DFT results

PBE run on Pb5SeTe4 in C2/m finished: lattice parameter a = 15.23 Å, b lattice parameter = 4.595 Å, c = 11.25 Å, volumetric mass density = 7.873 g/cm3, mean nearest-neighbour distance = 3.206 Å, conventional unit-cell parameter β = 119.5 °
PBEsol run on ScInN2 in C2/m finished: volume per atom = 11.8 Å³/atom
PBE run on TiWO5 in Pmn21, (100) surface, 9.4 Å film (remark: doubtful: it includes the strain energy of another functional's geometry) finished: specific surface energy = 0.70 J/m^2
SCAN run on PtPdGeSi(100) surface in Pmn2₁, 7.2 Å film finished: electron work function = 4.83 eV
PBEsol run on SnSiGe₂O₈ in Pmmm finished: volume per atom = 9.8 Å³/atom
PET-OMat-S (machine-learned potential) run on W₅Mo in Cmmm finished: volume per atom = 16.1 Å³/atom
PBEsol run on titanium dioxide-B(110) surface, 10.7 Å film finished: mean nearest-neighbour distance = 1.826 Å, extent of the slab's atomic coordinates along the surface normal = 9.789 Å, shortest interatomic distance d_min = 1.758 Å
r2SCAN run on Mg₃NiC₄(010) surface in Immm, 10.8 Å film (remark: doubtful: it includes the strain energy of another functional's geometry) finished: specific surface energy = 1.22 J/m^2
TPSS run on HSnPO3 in Cc, sheet, 2 layers finished: EA = 2.16 eV
LDA run on iron selenide in P4/nmm, 2D form, 2 layers (remark: doubtful) finished: electronic density of states near the Fermi level (within about 0.2 eV) = 0.730 states/eV per atom
PBEsol run on Fe₃NiB₄ in Pm finished: electronic density of states near the Fermi level (within about 0.4 eV) = 0.653 states/eV per atom, electron spin polarization in an energy window around EF = -50.41 %, maximum local spin moment = 0.895 μB
revPBE+D3 run on ZnCdSeS in Pm (remark: doubtful: it includes the strain energy of another functional's geometry) finished: energy of mixing ΔE_mix (reference states: Zn₂SeS and Cd₂SeS, both in space group Pmn21) = 8.169 meV per atom
HSE06@PBE run on GaAl₂N₃ in Cm, V_Ga (q = 0) center (site 2 of 2), 36-atom cell finished: computed widest DOS gap near the Fermi level EF = 2.206 eV, computed gap between the highest occupied and lowest unoccupied levels = 0.563 eV, net magnetic moment of the simulation cell (spin only) = 3 μB, maximum local spin moment = 0.228 μB [experiment: GaAl2N3 (alloy, P63mc): band gap = 4.87 eV (film, optical transmittance and reflectance)]
PBEsol run on Sc₂Y(112̄0) surface in R3̄m, 6.7 Å film finished: electronic density of states near the Fermi level (within about 0.2 eV) = 2.042 states/eV per atom
r2SCAN run on In₂Al₂P₃As in Cm, V_In (q = 0) center (site 2 of 2), under +0.5% of biaxial strain in the (001) plane (on the ordered crystal's own axes), 48-atom cell, from the pure elements finished: energy of formation = 4.61 eV
r2SCAN run on CaZrCo₄Si₄ in C2/m (remark: doubtful: it includes the strain energy of another functional's geometry) finished: formation energy from the elements = -0.64 eV per atom
PBE run on scandium nitride in I4/mmm, O_N center, under -3% of biaxial strain in the (001) plane, 1 in 16 finished: lattice parameter a = 3.094 Å, c = 4.595 Å, average bond length at the dopant site (6 nearest neighbors) = 2.259 Å, lattice volume change on a per-atom basis = -0.122 %
LDA (VWN) run on ReRu(112̄0) surface in R3̄m, 5.4 Å film (remark: doubtful: it includes the strain energy of another functional's geometry) finished: specific surface energy = 3.44 J/m^2
PBE+D3(BJ) run on Ga₂TeSe in P6₃mc finished: lattice parameter a = 3.935 Å, c = 16.37 Å
PBE+D3(BJ) run on TaNbWSe₄S₂ in Cm finished: volumetric mass density = 7.765 g/cm3, mean nearest-neighbour distance = 2.490 Å, lattice parameter a = 15.85 Å, b lattice parameter = 3.334 Å, c = 7.240 Å, conventional unit-cell parameter β = 110.5 °
PBE run on GaInO₃ in R3c finished: computed energy band gap = 1.53 eV [experiment: GaInO3 (β-Ga2O3 type, C2/m): band gap = 3.3 eV (approximate)]
PBEsol run on ScYO₃ in C2/m, V_Sc (q = 0) center, 30-atom cell finished: net magnetic moment of the simulation cell (spin only) = 1 μB, maximum local spin moment = 0.420 μB
r2SCAN run on Cd₂HgSeTe₂(112̄0) surface in P3m1, 6.7 Å film (remark: doubtful: it includes the strain energy of another functional's geometry) finished: specific surface energy = 0.25 J/m^2
PBEsol run on HfNb2TiC4 in C2/m, (010) surface, 6.3 Å film finished: electronic density of states near the Fermi level (within about 0.2 eV) = 0.496 states/eV per atom
PBE+rVV10L run on indium(101̄0) surface in P6₃/mmc, 5.7 Å film finished: electronic density of states near the Fermi level (within about 0.2 eV) = 0.488 states/eV per atom
PBEsol run on In4Ga2PAs5 in P3m1, S substituting for As (site 2 of 5), 1 in 15 finished: computed gap between the highest occupied and lowest unoccupied levels = 0.000 eV
PBE run on InAlN₂(112̄0) surface in P3m1, 6.6 Å film finished: VBM depth below vacuum = 5.39 eV
PBEsol run on Hf₂NbCN₂ in Pmm2, O_N center (site 3 of 4), 25% O (remark: doubtful: the average over energy may be far from the value at the Fermi level itself, and can even change the other way) finished: electronic density of states near the Fermi level (within about 0.4 eV) = 0.319 states/eV per atom
rSCAN run on SiC in P3m1, N substituting for C (site 4 of 5), 1 in 20 (remark: doubtful) finished: net magnetic moment of the simulation cell (spin only) = 0.125 μB, maximum local spin moment = 0.006 μB
PBE run on Ba₂SrTi₃O₉ in P4mm finished: computed widest DOS gap near the Fermi level EF = 1.856 eV, computed gap between the highest occupied and lowest unoccupied levels = 1.856 eV
r2SCAN run on Y₄AsO₄Cl in P2/m finished: lattice parameter a = 6.607 Å, b lattice parameter = 3.839 Å, c = 6.783 Å, conventional unit-cell parameter β = 90.81 °
PBEsol run on Fe3Co2Al in P4/mmm finished: B0 = 193 GPa